Calculated properties

| crystal | space group | system | functional | remark | result | measured |
|---|---|---|---|---|---|---|
| D022 InPd3 | - | 7.5 GPa | PET-OMat-S (machine-learned potential) | - | lowest optical phonon at the zone centre (negative if imaginary) 139.2 cm⁻¹ | - |
| W5TiSb2 | P-4m2 | - | HSEsol | - | density of states within about 0.2 eV of the Fermi level 0.401 states/eV per atom | - |
| MgBa2B2O6 | R-3m | - | r2SCAN+D4 | - | mean electronic relative permittivity 3.288; long-wavelength refractive index (mean over directions) 1.813; birefringence (extraordinary less ordinary index) -0.116 | - |
| CuNiTiSi2 | I-4m2 | - | AM05 | - | density of states within about 0.2 eV of the Fermi level 0.386 states/eV per atom | - |
| Mg2Zn2S3Te | Amm2 | - | r2SCAN+D3(BJ) | - | lowest optical phonon at the zone centre (negative if imaginary) 51.78 cm⁻¹; mean electronic relative permittivity 5.064; long-wavelength refractive index (mean over directions) 2.250 | - |
| SrKCO3F | P-6m2 | - | DFT-LDA | - | volume 14.9 Å³/atom | volume 16.07 Å³/atom (293 K, diffraction) |
| GeSi2C2Sn | P3m1 | +5.4% shear strain between [1-100] and [11-20] | r2SCAN+D3(BJ) | - | density of states within about 0.2 eV of the Fermi level 0.121 states/eV per atom; energy relative to the unstrained cell 10.66 meV/atom; shear stress 3.879 GPa | - |
| AgZn2BaSi | I4mm | - | WC | - | volume 20.9 Å³/atom | - |
| ZnHg3MgS5 | R3m | - | r2SCAN meta-GGA | without LO-TO splitting | highest zone-center phonon 373 cm-1 | - |
| MoSnS4 | Cm | - | DFT-LDA | - | volume 19.0 Å³/atom | - |
| V2PbO6 | C222 | - | vdW-DF2 | doubtful: it includes the strain energy of another functional's geometry | formation energy -2.42 eV/atom | V2PbO6 (Pnma): formation enthalpy -1842 kJ/mol (room-temperature solution calorimetry) |
| CaBa2Se3 | P-3m1 | - | DFT (PBEsol) | - | bulk modulus 43 GPa | - |
| Al4Ti2Hf | I4/mmm | - | PET-MAD-S 1.6 (machine-learned potential) | - | formation energy -0.43 eV/atom | - |
| Pd3Sc2Mg | P4/mmm | - | MACE-MPA-0 (machine-learned potential) | without LO-TO splitting | highest zone-center phonon 267 cm-1 | - |
| YGe2TaO8 | I-4m2 | - | r2SCAN+D3(BJ) | - | lowest optical phonon at the zone centre (negative if imaginary) 83.31 cm⁻¹; mean electronic relative permittivity 4.149; long-wavelength refractive index (mean over directions) 2.037; birefringence (extraordinary less ordinary index) 0.130 | - |
| LiKF2 | C2/m | - | HSE06 hybrid DFT | - | calculated band gap 8.21 eV | - |
| Si2Sb2TeSe5 | P1 | 1 GPa | r2SCAN+D3(BJ) | - | longest distance from Sb to its first shell of neighbours 3.031 Å; change in volume -3.577 % | - |
| PtTi4 | R-3m | - | DFT (PBEsol) | doubtful | Drude plasma energy (along c) 3.574 eV | - |
| Zr2Sc8CdMg | I4/mmm | (110) in-plane biaxial strain of -0.8% | HISS | - | density of states within about 0.4 eV of the Fermi level 0.957 states/eV per atom; energy relative to the unstrained cell 1.429 meV/atom; mean in-plane stress, positive in tension -1.196 GPa | - |
| TlKH2Cl4 | I422 | - | vdW-DF2 | - | volume 26.0 Å³/atom | - |
| AlFeCr2 | Pmmm | (001) in-plane biaxial strain of -2.4% | DFT (PBEsol) | - | longest distance from Al to its first shell of neighbours 2.825 Å; strain normal to the (001) plane 1.365 % | - |
| Ga2Ni3Mn | P-3m1 | (0001) in-plane biaxial strain of -1.5% | r2SCAN+rVV10 | - | density of states within about 0.2 eV of the Fermi level 0.579 states/eV per atom; spin polarisation near the Fermi level -28.44 %; largest spin moment on one atom 3.720 μB; energy relative to the unstrained cell 6.396 meV/atom; mean in-plane stress, positive in tension -5.895 GPa | - |
| Li2K2SeTe | P4mm | +2.4% strain applied along the [110] axis | DFT-LDA | - | calculated band gap 2.43 eV | - |
| AgPd2W | P4/mmm | (001) in-plane biaxial strain of -0.75% | r2SCAN meta-GGA | - | density of states within about 0.2 eV of the Fermi level 0.474 states/eV per atom; mean Fermi velocity 5.671 10⁵ m/s; energy relative to the unstrained cell 1.879 meV/atom; mean in-plane stress, positive in tension -2.139 GPa | - |
| WBaO3 | Pm-3m | - | DFT (PBEsol) | - | volume 13.0 Å³/atom | - |
| Al4P3Sb | P3m1 | constrained to the Ga4P3Sb lattice | DFT (PBEsol) | without LO-TO splitting | highest zone-center phonon 454 cm-1 | - |
| Hf2NbSiC4 | P3m1 | - | MACE-MPA-0 (machine-learned potential) | - | shear modulus (Hill average) 38.68 GPa; Young's modulus (Hill average) 106.2 GPa; elastic constant C11 187.0 GPa; elastic constant C12 113.7 GPa; elastic constant C13 109.8 GPa; elastic constant C33 220.9 GPa | - |
| Mg2GeO4 | Fd-3m | -1% biaxial strain in the (001) plane | r2SCAN meta-GGA | without LO-TO splitting | highest zone-center phonon 783 cm-1 | unstrained Mg2GeO4 (Fd-3m): highest zone-centre phonon 777 cm⁻¹ (powder, Raman) |
| GaNi2La | R-3m | constrained to the LaNi2Si lattice | HISS | doubtful: the average over energy may be far from the value at the Fermi level itself, and can even change the other way | density of states within about 0.2 eV of the Fermi level 0.590 states/eV per atom | - |
| Ag8InSn3 | Imm2 | - | SevenNet-0 (machine-learned potential) | - | shear modulus (Hill average) 8.71 GPa; Young's modulus (Hill average) 25.00 GPa; highest zone-centre vibration of the computed cell 125.1 cm⁻¹; energy of mixing from Ag2In and Ag2Sn in the Cmcm structure -1.868 meV/atom; Poisson's ratio (Hill average) 0.435; longitudinal speed of sound in a polycrystal 2.892 km/s | - |
| Zr2HfTi | Cmmm | - | DFT (PBEsol) | - | bulk modulus 102 GPa | - |
| LaBiRuAlO6 | R3 | at 6 GPa | r2SCAN meta-GGA | doubtful: two programs disagree under PBEsol | shortest distance from Bi to its first shell of neighbours 2.361 Å; longest distance from Bi to its first shell of neighbours 2.396 Å | - |